First-principles data

rev-vdW-DF2 predicts that hexagonal GeSb4Te7 (P-3m1) (-1% uniaxial strain along [0001]) has an a-axis length of 4.321 Å, a cell length c of 23.39 Å, a crystallographic density D$_x$ of 6.379 g/cm³, an average nearest-neighbor distance ⟨d$_{NN}$⟩ of 3.034 Å, a shortest bond length from Sb to its first coordination sphere of 3.026 Å and a distance from Sb to its farthest first-shell neighbor of 3.191 Å. When unstrained GeSb4Te7 (hexagonal, P-3m1) is measured, a = 4.21, c = 23.65 Å. When unstrained GeSb4Te7 (trigonal, P-3m1) is measured, the density is 6.503 g/cm³ (calculated from lattice parameters).
PET-OMAD-S (machine-learned potential) predicts that orthorhombic AgCu$_3$O$_2$ (Cmce) has an average volume per atom of 13.8 Å3/atom.
rev-vdW-DF2 predicts that PdMg4 (Ccce) has an average volume per atom of 22.1 Å3/atom.
DFT (LDA) gives hexagonal CuSe an average volume per atom of 18.8 Å3/atom. When it is measured, the volume is 19.31 Å³/atom (diffraction).